Calculated properties

crystal	symmetry	case	method	theoretical minimum direct band gap [eV]	lab value
monoclinic Sc2GeSiO7	Cm, no. 8	-	LDA	4.375	-
orthorhombic AgCu3O2	Cmce, no. 64	-	WC	0.469	-
rocksalt strontium telluride	Fm-3m, no. 225	under uniaxial strain of -1.2% in the [001] direction	rSCAN	2.848	unstrained SrTe (Fm-3m): smallest direct gap = 3.6 eV (optical spectroscopy)
orthorhombic BAl2N3	Immm, no. 71	-	HSE06@PBE	4.711	-
tetragonal ordered PbS0.2Te0.8	I4/mmm, no. 139	at 1.5 GPa	PBEsol	0.206	-
orthorhombic SnSi2C3	Imm2, no. 44	-	PBE0	2.695	-
rhombohedral LuSeF	R-3m, no. 166	lattice parameters set to LuSF values	PBEsol	2.521	-
B5AlN6	R3	-	WC	5.490	-